Computed values

DFT-HSE06 gives YAu2Si2 (space group I4/mmm) a density of states within about 0.2 eV of the Fermi level of 0.180 states/eV per atom.
DFT-HSE06 gives HfTaNbC3 (space group P-3m1) a volume of 11.5 Å³ per atom.
DFT-r2SCAN predicts that EuPtAgGe2 (space group I-4m2) (remark: not the ground state; without LO-TO splitting) has a highest zone-center phonon of 229 cm⁻¹.
rVV10 gives L12 Pt3Ag (+0.8% uniaxial strain parallel to [001]) a mean Fermi velocity of 3.944 10⁵ m/s, an energy relative to the unstrained cell of 0.323 meV/atom and a uniaxial stress, positive in tension of 0.766 GPa.
r2SCAN+rVV10 predicts that TiWS2Te2 (space group P-6m2) (remark: without LO-TO splitting) has a highest zone-center phonon of 369 cm⁻¹.
r2SCANh gives Ca2Cd2AsS2Cl (space group Imm2) a theoretical band gap of 1.38 eV.
DFT-PBEsol gives NaTl2InBr4 (space group P2/m) a volume of 32.9 Å³ per atom.
DFT-r2SCAN gives Hf2Ta3VC6 (space group P-3m1) a density of 12.66 g/cm³, a mean distance to the nearest neighbour of 2.221 Å, a lattice constant a of 3.171 Å, a lattice constant c of 15.40 Å and a mean distance from the V site to its 6 nearest neighbours of 2.166 Å.
PET-OMat-S (machine-learned potential) gives GaAl4N5 (space group Immm) (remark: without LO-TO splitting) a highest zone-center phonon of 756 cm⁻¹.
DFT-PBEsol predicts that TiMoGe (space group Pmmn) has a phonon-limited resistivity at 300 K of 63.4 μΩ cm.
When unstrained Si3N4 (P63/m) is measured, the volume is 10.39 Å³/atom (200 K, diffraction). DFT-PBEsol predicts that β-silicon nitride (-2% uniaxial strain parallel to [0001]) has a volume of 10.3 Å³ per atom.
r2SCAN+D3(BJ)-ATM gives ordered Ca2ZnSb0.5As0.5Bi (space group Cm) a hole mass (harmonic mean over directions) of 0.184 m_e.
DFT-r2SCAN gives NaBa2TaO5 (space group Immm) (remark: doubtful) a hole mass (harmonic mean over directions) of 4.950 m_e.
rev-vdW-DF2 predicts that ZrNbGe2Sb2 (space group P4mm) (-3% (001) biaxial strain, out-of-plane dimension fixed) has a density of states within about 0.2 eV of the Fermi level of 0.283 states/eV per atom, an energy relative to the unstrained cell of 31.22 meV/atom and a mean in-plane stress, positive in tension of -8.712 GPa.
DFT-HSE06 predicts that CdInPS (space group R3m) (-2.4% uniaxial strain parallel to [0001]) has a theoretical band gap of 1.67 eV.
DFT-PBEsol predicts that KScTeSe (space group P1) has a longitudinal speed of sound in a polycrystal of 3.961 km/s, a transverse speed of sound in a polycrystal of 2.303 km/s and an elastic Debye temperature of 249.7 K.